Calculated properties

rhombohedral W3TeSe8 (#166) by r²SCAN+rVV10 -> density 7.836 g/cm³, mean distance to the nearest neighbour 2.572 Å, lattice constant a 7.196 Å, lattice constant c 18.58 Å, mean distance from Te to its 6 nearest neighbours 2.665 Å, mean distance from W to its 6 nearest neighbours 2.569 Å
trigonal Rh2Ga2Sn (#164) by r2SCAN -> density 9.112 g/cm³, mean distance to the nearest neighbour 2.506 Å, lattice constant a 4.362 Å, lattice constant c 5.132 Å, mean distance from the Ga site to its 11 nearest neighbours 2.853 Å
tetragonal Pb2TiSiO6 (#123) by r2SCAN -> density 8.650 g/cm³, mean distance to the nearest neighbour 2.014 Å, lattice constant a 3.866 Å, lattice constant c 7.530 Å, mean distance from the Si site to its 6 nearest neighbours 1.867 Å
tetragonal CuSO4 (copper sulphate) (#82) by r2SCAN -> density 3.479 g/cm³, mean distance to the nearest neighbour 1.558 Å, lattice constant a 5.546 Å, lattice constant c 4.953 Å, mean distance from the Cu site to its 4 nearest neighbours 1.937 Å; vs measured: CuSO4 (chalcocyanite, Pnma): density 3.902 g/cm³ (synthetic, from X-ray cell)
trigonal CsGeO6I (#149) by r2SCAN -> density 4.697 g/cm³, mean distance to the nearest neighbour 2.024 Å, lattice constant a 5.041 Å, lattice constant c 6.883 Å, mean distance from the Cs site to its 6 nearest neighbours 3.058 Å
orthorhombic Sr3Zn2O5 (#71) by r2SCAN -> density 5.438 g/cm³, mean distance to the nearest neighbour 2.172 Å, lattice constant a 3.441 Å, lattice constant b 4.005 Å, lattice constant c 20.99 Å, mean distance from Zn to its 4 nearest neighbours 2.013 Å
tetragonal Ti4Ni4In2BiSb (#82) by HSE06 -> density 7.908 g/cm³, mean distance to the nearest neighbour 2.537 Å, lattice constant a 5.913 Å, lattice constant c 11.85 Å, mean distance from Sb to its 4 nearest neighbours 2.510 Å, mean distance from Bi to its 4 nearest neighbours 2.576 Å
Hg4SSe3 (R3m) by r2SCAN -> density 7.760 g/cm³, mean distance to the nearest neighbour 2.634 Å, lattice constant a 4.327 Å, lattice constant c 42.42 Å, mean distance from the Hg site to its 4 nearest neighbours 2.651 Å
La2AlInO6 (P21/c) by r2SCAN -> density 6.848 g/cm³, mean distance to the nearest neighbour 2.043 Å, lattice constant a 5.591 Å, lattice constant b 5.634 Å, lattice constant c 9.676 Å, β of the conventional cell 124.9 °
Ti2W2C3 (C2/m) by r2SCAN -> density 10.54 g/cm³, mean distance to the nearest neighbour 2.097 Å, lattice constant a 10.06 Å, lattice constant b 3.038 Å, lattice constant c 5.249 Å, β of the conventional cell 101.2 °
tetragonal SrAl2Se4 (#125) by PBEsol -> density 4.194 g/cm³, mean distance to the nearest neighbour 2.521 Å, lattice constant a 7.664 Å, lattice constant c 6.167 Å, mean distance from Se to its 2 nearest neighbours 2.406 Å
Pt2Ge3SeTe4 (Imm2) by r2SCAN -> density 8.613 g/cm³, mean distance to the nearest neighbour 2.759 Å, lattice constant a 4.020 Å, lattice constant b 5.667 Å, lattice constant c 20.27 Å, mean distance from the Pt site to its 6 nearest neighbours 2.800 Å
BaMgTe2 (R3m) by r2SCAN -> density 5.073 g/cm³, mean distance to the nearest neighbour 3.145 Å, lattice constant a 4.496 Å, lattice constant c 23.38 Å, mean distance from the Mg site to its 6 nearest neighbours 3.049 Å
rhombohedral NaFeS3 (#148) by PBEsol -> density 3.130 g/cm³, mean distance to the nearest neighbour 2.330 Å, lattice constant a 5.928 Å, lattice constant c 18.31 Å, mean distance from the S site to its 2 nearest neighbours 2.196 Å
orthorhombic Mg2CdHgSSe3 (#38) by HSE06 -> density 4.883 g/cm³, mean distance to the nearest neighbour 2.548 Å, lattice constant a 4.254 Å, lattice constant b 8.492 Å, lattice constant c 11.87 Å, mean distance from Cd to its 4 nearest neighbours 2.636 Å
hexagonal LaPt4Zn (#187) by r2SCAN -> density 14.76 g/cm³, mean distance to the nearest neighbour 2.738 Å, lattice constant a 5.465 Å, lattice constant c 4.284 Å, mean distance from the Zn site to its 6 nearest neighbours 2.650 Å
Sn4Ge (I4/m) by PBEsol -> density 7.440 g/cm³, mean distance to the nearest neighbour 3.026 Å, mean distance from Ge to its 12 nearest neighbours 3.248 Å
SrLuAgSe3 (Cmcm) by PBEsol -> density 6.976 g/cm³, mean distance to the nearest neighbour 2.704 Å, lattice constant a 4.090 Å, lattice constant b 13.57 Å, lattice constant c 10.42 Å, mean distance from the Lu site to its 6 nearest neighbours 2.854 Å
orthorhombic GeTiO4 (#47) by r2SCAN -> density 5.164 g/cm³, mean distance to the nearest neighbour 1.908 Å, lattice constant a 2.902 Å, lattice constant b 6.392 Å, lattice constant c 6.396 Å, mean distance from the Ti site to its 6 nearest neighbours 1.940 Å
trigonal In3Al3P5N (#156) by r2SCAN -> density 3.874 g/cm³, mean distance to the nearest neighbour 2.311 Å, lattice constant a 3.916 Å, lattice constant c 19.18 Å, mean distance from the N site to its 4 nearest neighbours 2.221 Å
Heusler InLaAg2 by PBEsol -> density 8.681 g/cm³, mean distance to the nearest neighbour 3.078 Å, lattice constant a 7.108 Å, mean distance from the In site to its 6 nearest neighbours 3.078 Å; vs measured: a = 7.156 Å (diffraction)
monoclinic Ge2O3 (#14) by r2SCAN -> density 5.870 g/cm³, mean distance to the nearest neighbour 1.895 Å, lattice constant a 6.867 Å, lattice constant b 4.890 Å, lattice constant c 7.137 Å, β of the conventional cell 114.1 °
tetragonal Hf3ScTi4P4 (#107) by r2SCAN -> density 7.701 g/cm³, mean distance to the nearest neighbour 2.627 Å, lattice constant a 5.175 Å, lattice constant c 14.42 Å, mean distance from Sc to its 5 nearest neighbours 2.715 Å, mean distance from Hf to its 5 nearest neighbours 2.714 Å
TiO3 (Cmcm) by rVV10 -> density 3.763 g/cm³, mean distance to the nearest neighbour 1.754 Å, lattice constant a 3.970 Å, lattice constant b 14.34 Å, lattice constant c 2.973 Å, mean distance from the O site to its first shell of neighbours 1.878 Å